Calculated properties

Formula & Space group & System & Theory & Atomic volume [Å³ per atom] & observed \\
\hline
hexagonal close-packed elemental rhodium & - & - & r2SCAN & 14 & Rh (Fm-3m): volume 13.75 Å³/atom (diffraction) \\
CuCdGaSe₃ & Cm & - & PBEsol & 24 & - \\
YSc3O6 & R-3 & - & r2SCAN & 13 & - \\
RbSiH2 & C2 & +1% biaxial strain in the (100) plane & MS0 & 25 & - \\
MgSiO3 post-perovskite & Cmcm & +2% uniaxial strain along [010] & PBEsol & 8 & unstrained MgSiO3 (Pbca): volume 10.41 Å³/atom (diffraction) \\
V₂Au & C2/m & uniaxial [001] strain of -1.6% & HSE06 & 14 & - \\
Cs3SO4H & P-43m & - & PBEsol+D3 & 22 & - \\
CuAgGe₂N₂O₂ & Pm & - & PBEsol & 14 & - \\
Li₅PS & P4/mmm & - & MACE-MPA-0 (machine-learned potential) & 14 & - \\
In₂Al₂N₃As & Cmm2 & external pressure of 1.5 GPa & HSE06 & 15 & - \\
Ta6CN5 & P-6m2 & - & PET-OMat-S (machine-learned potential) & 11 & - \\
Ag₂In & R3m & - & r2SCAN+D3(BJ)-ATM & 19 & - \\
SrCd₂Si₂ & I4/mmm & - & MACE-MPA-0 (machine-learned potential) & 23 & - \\
TiIr2 & Cmmm & - & PBEsol & 14 & - \\
InGaS₂Se & Cmc2₁ & uniaxial [010] strain of -1.5% & SevenNet-0+D3(BJ) (machine-learned potential) & 23 & - \\
MoTaN & P4/nmm & - & r2SCAN & 13 & volume 12.34 Å³/atom (diffraction) \\
Ag₃TlTiS₄ & P4̄3m & - & vdW-DF3-opt2 & 25 & - \\
ZrTi₃N₂S₂ & P3m1 & - & r2SCAN-L & 13 & - \\
ZnY₃N & Pm3̄m & - & HSE06 & 22 & - \\
γ-trisilicon tetranitride & Fd3̄m & uniaxial [001] strain of +0.8% & PBEsol & 8 & unstrained Si3N4 (P63/m): volume 10.39 Å³/atom (200 K, diffraction) \\
C₅H₃ClN₂O₂ & P1 & external pressure of 2 GPa & r2SCAN+D3(BJ) & 10 & C5H3ClN2O2 (P1) at ambient pressure: volume 11.50 Å³/atom (100 K, diffraction) \\
Mg₃Te₂S & Cc & (001)-plane biaxial strain: -1.5% & r2SCAN & 29 & - \\
Cr₈Al₃B & P422 & - & PBEsol & 12 & - \\
SrAgLiSi₂ & I4̄m2 & - & PBEsol & 19 & - \\
In₅GaSb₆ & P4̄m2 & - & PET-MAD-S 1.6 (machine-learned potential) & 34 & - \\
RuPdCuGa & Pmmm & - & PBEsol & 13 & - \\
HfPtS₄ & P3̄m1 & - & SevenNet-0+D3(BJ) (machine-learned potential) & 19 & - \\
Ba₂CuSeO₆ & Fm3̄m & - & PBEsol & 12 & - \\
monoclinic aluminum orthoniobate & - & (001)-plane biaxial strain: +2% & r2SCAN & 12 & - \\
D022 VNi₃ & - & uniaxial [001] strain of +1.6% & CHGNet 0.3.0 (machine-learned potential) & 11 & unstrained VNi3 (I4/mmm): volume 11.14 Å³/atom (diffraction) \\
Al₃GaP₂Bi₂ & C2 & - & PBEsol+D3(BJ) & 25 & - \\
Re2S2SeTe & P3m1 & - & rVV10 & 20 & - \\